{"formula": "cubic Mg4SnAs4", "sg": "No. 215", "xc": "hybrid DFT (HSE06)", "calculated E_gap [eV]": 0.00}
{"formula": "cubic LiTi4S8", "sg": "No. 216", "xc": "DFT-PBEsol", "V/N [A^3/atom]": 18.5}
{"formula": "Ni3ZnGa2", "sg": "P-6m2", "xc": "DFT (r2SCAN)", "theoretical density [g/cc]": 7.61, "atomisation energy per atom [eV atom⁻¹]": 3.83, "electronic density of states at the Fermi level N(EF) [per eV per atom]": 0.278}
{"formula": "triclinic Cd2InGaGe2N6", "sg": "No. 1", "xc": "DFT (r2SCAN)", "ΔHf [eV atom⁻¹]": -0.18}
{"formula": "triclinic CaY8Mn7O24", "sg": "No. 2", "xc": "r2SCANh", "total magnetic moment per atom [Bohr magnetons per atom]": 0.68}
{"formula": "triclinic CoSn3O7", "sg": "No. 2", "xc": "DFT (r2SCAN)", "highest magnetic moment on any atom [μ_B]": 2.48, "magnetisation μ0M [T]": 0.00, "min(E_non-FM) − EFM [meV per magnetic atom]": -6}
{"formula": "orthorhombic TiSiO4", "sg": "No. 63", "xc": "hybrid DFT (HSE06)", "calculated minimum vertical gap between the valence and conduction bands [eV]": 3.47}
{"formula": "tetragonal Cu3Se2", "sg": "No. 113", "case": "(1 0 2) face", "xc": "DFT (r2SCAN)", "work function Φ [eV]": 5.17}
{"formula": "rhombohedral Ca3Ta4O12F2", "sg": "No. 166", "case": "(10-11) face", "xc": "DFT (r2SCAN)", "surface formation energy [J m⁻²]": 1.21}
{"formula": "D019 Fe3Sn", "xc": "DFT (r2SCAN)", "modulus of rigidity [GPa]": 52, "tensile modulus [GPa]": 136}
{"formula": "monoclinic BaY2Hf4Se12", "sg": "No. 12", "case": "element: Se", "xc": "r2SCAN+rVV10", "Se vacancy formation energy E_vac at the surface [eV]": 4.21}
{"formula": "bcc V", "case": "(3 2 1) face", "xc": "DFT (r2SCAN)", "work function Φ [eV]": 4.21, "measured": "V (bcc, Im-3m): work function = 4.3 eV (photoelectric emission)"}
{"formula": "orthorhombic La2Pd3Ge5", "sg": "No. 72", "case": "(0 2 1) face", "xc": "DFT (r2SCAN)", "work function Φ [eV]": 3.97}
{"formula": "CsLiSn2", "sg": "Fd-3m", "xc": "r2SCAN+rVV10", "V/N [A^3/atom]": 37.1}
{"formula": "Cr3Nb9S16", "sg": "P21", "case": "(010) surface", "xc": "DFT (r2SCAN)", "surface formation energy [J m⁻²]": 0.96}
{"formula": "cubic KNaHgTe", "sg": "No. 216", "xc": "hybrid DFT (HSE06)", "calculated minimum vertical gap between the valence and conduction bands [eV]": 1.86}
{"formula": "Ba7In4HfNb4O24", "sg": "R3m", "xc": "DFT (r2SCAN)", "theoretical density [g/cc]": 6.86, "atomisation energy per atom [eV atom⁻¹]": 6.02}
{"formula": "Ca15Ti15Ru2O48", "sg": "P1", "xc": "DFT (r2SCAN)", "B0 [GPa]": 179}
{"formula": "Na3AuO2", "sg": "Ibam", "xc": "the study of doping limits (r2SCAN, against HSE06's band edges)", "lowest Fermi level attainable by p-type doping, referenced to the VBM [eV]": -1.83, "depth of the n-type pinning level below the bottom of the conduction band [eV]": 1.02}
{"formula": "ZrS", "sg": "C2/m", "case": "(001) surface", "xc": "DFT (r2SCAN)", "surface formation energy [J m⁻²]": 0.83}
{"formula": "Cu3OCl", "sg": "Cmme", "xc": "hybrid DFT (HSE06)", "calculated E_gap [eV]": 2.20}
{"formula": "tetragonal ThO2", "sg": "No. 136", "xc": "r2SCAN+rVV10", "calculated E_gap [eV]": 4.62, "measured": "ThO2 (fluorite (cubic), Fm-3m): band gap = 5.4 eV (single crystal, spectroscopic ellipsometry)"}
{"formula": "tetragonal Be2Si2C3", "sg": "No. 119", "xc": "DFT (r2SCAN)", "calculated E_gap [eV]": 1.03}
{"formula": "tetragonal LiBeVO4", "sg": "No. 82", "xc": "PBE0", "calculated E_gap [eV]": 6.20}
{"formula": "monoclinic CdZn3I6", "sg": "No. 11", "xc": "r2SCAN+rVV10", "V/N [A^3/atom]": 35.7}
{"formula": "monoclinic Li2IrO3", "sg": "No. 11", "case": "(1 3 1) face, slab: large", "xc": "the study of adsorption in HSE06+D4 (starting from r2SCAN's structures)", "HSE06-D4 adsorption energy of CO [eV]": -2.55}
{"formula": "tetragonal La2O2Te", "sg": "No. 139", "case": "(0 0 1) face, another cut", "xc": "r2SCAN+rVV10", "remark": "may be polar", "surface formation energy [J m⁻²]": 1.78}
{"formula": "monoclinic MgNb8C6As4", "sg": "No. 10", "xc": "DFT (r2SCAN)", "total magnetic moment per atom [Bohr magnetons per atom]": 0.00}
{"formula": "rhombohedral La2Ga2Te", "sg": "No. 166", "xc": "r2SCAN+rVV10", "calculated E_gap [eV]": 0.00}
{"formula": "Zn4GeTe5", "sg": "Imm2", "xc": "DD-RSH-CAM with spin-orbit coupling", "calculated bandgap difference (lowest direct − fundamental, DD-RSH-CAM) [eV]": 0.26}
{"formula": "SnMoO4", "sg": "P213", "xc": "hybrid DFT (HSE06)", "calculated minimum vertical gap between the valence and conduction bands [eV]": 3.96, "bandgap calculated with spin–orbit coupling (SOC) [eV]": 3.92}
{"formula": "trigonal MgZnSeS", "sg": "No. 156", "case": "magnesium-site copper", "xc": "r2SCAN, against HSE06's band edges", "deepest defect level measured from the nearest band edge [eV]": 1.54, "copper acceptor binding energy relative to the top of the valence band [eV]": 1.54}